Simulation summary

Hg2ZnSe3 (P3m1), (11-20) surface, 10.5 Å film | PBEsol | ionisation energy: 5.39 eV
Cs2MoO2S2 (C2/c), (001) facet, 8.7 Å thick | PBEsol | ionisation energy: 5.59 eV
BeGeN2 (Pna21), (010) facet, 11.8 Å thick | r²SCAN | ionisation energy: 6.25 eV
tin sulfide SnS (I4/m), (100) facet, 16.6 Å thick | r²SCAN+rVV10 | ionisation energy: 5.37 eV [measured: SnS (orthorhombic (GeS-type, Pnma)): ionisation energy = 4.87 eV ((100) face, XPS secondary cut-off)]